Calculated properties

| compound | space group | system | experimental value | theory | remark | result |
|---|---|---|---|---|---|---|
| GeSi₃ | P2/m, #10 | - | - | optB88-vdW | - | average volume per atom 21.2 Å³ per atom |
| Ga₃As₂N | Cmc2₁, #36 | - | - | PET-OMat-S (machine-learned potential) | - | enthalpy of formation -0.28 eV per atom |
| zinc-blende HfC | F-43m | neutral Cu interstitial, 32-atom cell | - | DFT (PBEsol) | - | largest displacement of a host atom 0.124 Å |
| (001) Hf₂ZrCN₂ surface | I4/mmm, #139 | 13.9 Å thick film | - | DFT (PBEsol) | - | work function Φ 2.48 eV |
| Co₂NiSi₆ (cobalt nickel silicide) | I4/mmm, #139 | (100) face, 3.8 Å thick film | - | MACE-MPA-0 (machine-learned potential) | - | surface energy 1.51 J m-2 |
| CoNiSi₂ (cobalt nickel silicide) | - | slab cut parallel to the (110) plane, film thickness ca. 9 Å, Miller indices {110} referred to the underlying tetragonal lattice | - | r2SCAN meta-GGA | - | work function Φ 4.95 eV |
| r-BN | - | - | formation enthalpy = -247.6 kJ/mol (r-BN (rhombohedral), 298 K, derived from measured w-BN to r-BN transformation enthalpy, transformation enthalpy calorimetry) | optB86b-vdW | doubtful: it includes the strain energy of another functional's geometry | enthalpy of formation -1.38 eV per atom |
| TaWSi₄ (tantalum tungsten silicide) | Cmmm, #65 | (100) face, 4.6 Å thick film | - | vdW-DF-C09 | - | density of states N(E) averaged over approximately EF ± 0.2 eV 0.805 states/eV per atom |
| Hg₄ZnS₅ (mercury zinc sulfide) | R3m, #160 | - | - | r2SCAN meta-GGA | - | average volume per atom 24.7 Å³ per atom |
| Pd₃P₂S₈ | P-3m1, #164 | neutral V_{P} center, 26-atom supercell | undoped Pd3P2S8 (trigonal, P-3m1): optical gap = 2.2 eV (approximate) | PBE+D3(BJ) | doubtful: the moment doesn't fit the electron count, so bands are partly filled on this k-mesh | theoretical widest band gap in the vicinity of the Fermi level 0.732 eV; theoretical energy gap between occupied and unoccupied states 0.000 eV |
| Gd-Ni compound GdNi₅ | P6/mmm, #191 | - | - | WC | - | density of states N(E) averaged over approximately EF ± 0.4 eV 1.215 states/eV per atom; spin polarisation near the Fermi level -17.62 %; maximum local spin moment 6.893 Bohr magnetons |
| Ba₂SnAs₂ (barium tin arsenide) | Cmc2₁, #36 | - | - | PET-MAD-S 1.6 (machine-learned potential) | - | average volume per atom 33.3 Å³ per atom |
| CaSc₂CO₂ | I4/mmm, #139 | - | - | SevenNet-0 (machine-learned potential) | - | G_VRH 41.30 GPa; E_VRH 110.8 GPa; single-crystal elastic constant C11 157.1 GPa; single-crystal elastic constant C12 108.7 GPa; single-crystal elastic constant C13 84.44 GPa; single-crystal elastic constant C33 178.2 GPa |
| Ruddlesden-Popper Ba2ZrO4 | I4/mmm | (001) surface, 20.2 Å film | - | HSE06@PBE | - | ionization potential (IP) 5.01 eV |
| Ir₂P (iridium phosphide) | Fm-3m, #225 | Sb_{P} center, 1 in every 8 substituted | - | r2SCAN meta-GGA | - | lattice parameter a 5.621 Å; average distance from the dopant site to its 8 nearest neighbors 2.556 Å; ΔV/V (per-atom volumes) 3.502 % |
| (111) cubic BaF₂ surface | Fm-3m, #225 | 14.4 Å thick film | - | DFT (PBE) | - | ionization potential (IP) 7.25 eV |
| PdPtCu6 | Fm-3m | - | - | r2SCAN meta-GGA | - | compression modulus 180 GPa |
| (100) rutile SnO₂ surface | P4₂/mnm, #136 | 4.8 Å thick film | SnO2 (P42/mnm): ionisation energy = 8.6 eV | DFT (PBEsol) | - | ionization potential (IP) 8.05 eV |
| YSc₄N₅ (yttrium scandium nitride) | I4/m, #87 | (110) face, 15.3 Å thick film | - | DFT (PBEsol) | - | surface energy 1.97 J m-2 |
| (0001) beta-Si₃N₄ surface | - | 4.4 Å thick film | - | DFT (PBE) | - | ionization potential (IP) 5.86 eV |
| Bi₂Te₃ (bismuth telluride) | R-3m, #166 | two-dimensional (2D) nanosheet, 3-layer-thick film | - | r²SCAN+D3(BJ) | doubtful: it includes the strain energy of another functional's geometry | energy of cleavage 0.28 J m-2 |
| SrCdSbF | P4/nmm, #129 | - | - | PET-MAD-S 1.6 (machine-learned potential) | - | lowest q = 0 optical phonon frequency ν_opt (minus sign if imaginary) 57.06 cm-1 |
| Sn₂Si₃Ge₅ | Cm, #8 | neutral V_{Ge} center (site 5 of 5), 30-atom supercell, elemental reference states | - | DFT (PBE) | - | formation enthalpy 1.22 eV |
| WS2 | P63/mmc | sheet, 3 layers | WS2 (P63/mmc): smallest direct gap = 1.97 eV (roughly, as the A exciton's energy, at an unstated temperature, by spectroscopic ellipsometry, on exfoliated multilayer flakes) | RPBE | - | theoretical direct gap Eg,dir 1.916 eV |
| (100) polar orthorhombic ZrO₂ surface | - | 7.9 Å thick film | ZrO2 (monoclinic, P21/c): mean surface energy = 2.9 J/m² (surface enthalpy, hydrated surface, averaged over facets, calorimetry on nanoparticles) | r2SCAN meta-GGA | doubtful: it includes the strain energy of another functional's geometry | surface energy 1.41 J m-2 |
| WMoTe₄ (tungsten molybdenum telluride) | P-6m2, #187 | neutral V_{Te} center (next to 3 W), 24-atom supercell | - | HSE06@PBE | - | theoretical widest band gap in the vicinity of the Fermi level 0.681 eV; theoretical energy gap between occupied and unoccupied states 0.681 eV |
| Nb₄Ta₂C₃ (niobium tantalum carbide) | C2/m, #12 | - | - | PET-OMat-S (machine-learned potential) | - | enthalpy of formation -0.55 eV per atom |
| galena (PbS) | - | (001) face, 14.7 Å thick film | PbS (Fm-3m): ionisation energy = 5 eV (photoemission threshold) | DFT (PBEsol) | - | ionization potential (IP) 4.27 eV |
| Pt₂Se₃Te | - | neutral Te_{Pt} center (next to 6 Se) in a sheet, 24-atom supercell | - | DFT (PBE) | - | theoretical energy gap between occupied and unoccupied states 0.140 eV |
| CuClBr | Cm, #8 | two-dimensional (2D) nanosheet, 3-layer-thick film | - | PBE+D3(BJ) | - | density of states N(E) averaged over approximately EF ± 0.2 eV 0.779 states/eV per atom |
| (001) pyrite-type OsSe₂ surface | - | 5.9 Å thick film | - | DFT (PBEsol) | - | EA 4.59 eV |
| GaBNP | R3m | - | - | PBE+D4 | doubtful: it includes the strain energy of another functional's geometry | enthalpy of formation -0.50 eV per atom |